Simulation summary

RPBE predicts that tungsten molybdenum oxide (WMoO6) (space group P4cc) (remark: doubtful) has a one-third of the trace of the high-frequency dielectric tensor of 8.290 and a directionally averaged long-wavelength refractive index of 2.879. r²SCAN+D3(BJ)-ATM predicts that Sn3Ge3N8 (space group Imm2) (remark: doubtful) has a one-third of the trace of the high-frequency dielectric tensor of 6.996 and a directionally averaged long-wavelength refractive index of 2.645. Experimentally, GaP (F-43m) has an electronic permittivity of 9.11 (zincblende, 300 K, derived from refractive index data) and a refractive index of 3.2 (optical region). PBEsol gives cubic GaP a one-third of the trace of the high-frequency dielectric tensor of 10.61, a directionally averaged long-wavelength refractive index of 3.258 and an optical birefringence (extraordinary minus ordinary) of 0.000. Experiment gives TiPbO3 (P4mm) an electronic permittivity of 7 (300 K) and a refractive index of 2.75 (tetragonal, at 589 nm). PBE predicts that tetragonal TiPbO3 (space group P4mm) has a one-third of the trace of the high-frequency dielectric tensor of 7.021, a directionally averaged long-wavelength refractive index of 2.650 and an optical birefringence (extraordinary minus ordinary) of -0.106. Experiment gives RbCl (Fm-3m) an electronic permittivity of 2.19 (NaCl structure, square of refractive index) and a refractive index of 1.53 (at 351 nm). LDA predicts that rock-salt RbCl (space group Fm-3m) has a one-third of the trace of the high-frequency dielectric tensor of 2.523, a directionally averaged long-wavelength refractive index of 1.588 and an optical birefringence (extraordinary minus ordinary) of 0.000. In the lab, unstrained Tl2SiF6 (Fm-3m) shows a refractive index of 1.546 (powder, at 589 nm, grain immersion in white light). LDA predicts that Tl2SiF6 (space group Fm-3m) (-3% equibiaxial strain in (111)) has a one-third of the trace of the high-frequency dielectric tensor of 2.728, a directionally averaged long-wavelength refractive index of 1.652 and an optical birefringence (extraordinary minus ordinary) of -0.005. PBEsol predicts that Mg3PAs (space group Pmm2) (+1.5% equibiaxial strain in (010)) (remark: doubtful) has a one-third of the trace of the high-frequency dielectric tensor of 8.101. Experiment gives CsCl (Fm-3m) a refractive index of 1.534 (rock-salt, at 589 nm, high-temperature phase). Experiment gives CsCl (phase not stated) an electronic permittivity of 2.6 (from n squared). LDA predicts that rock-salt CsCl has a one-third of the trace of the high-frequency dielectric tensor of 2.640, a directionally averaged long-wavelength refractive index of 1.625 and an optical birefringence (extraordinary minus ordinary) of 0.000. PBEsol predicts that Cs2AgSbCl6 double perovskite (space group Fm-3m) (+3.6% shear strain between [110] and [001]) has a one-third of the trace of the high-frequency dielectric tensor of 4.846 and a directionally averaged long-wavelength refractive index of 2.201. When unstrained LiAlO2 (γ, P41212) is measured, the refractive index is 1.6197 (single crystal, at 633 nm, in the basal plane). LDA predicts that LiAlO2 (space group P41212) (+1.6% biaxial strain in the (001) plane) has a one-third of the trace of the high-frequency dielectric tensor of 2.772, a directionally averaged long-wavelength refractive index of 1.665 and an optical birefringence (extraordinary minus ordinary) of -0.023. PBEsol predicts that TiGeO4 (space group Cmmm) (+0.5% biaxial strain in the (010) plane) (remark: doubtful) has a one-third of the trace of the high-frequency dielectric tensor of 6.020. r2SCAN predicts that yttrium scandium indium nitride (YScInN3) (space group P3m1) (+3% equibiaxial strain in (0001)) has a one-third of the trace of the high-frequency dielectric tensor of 8.532.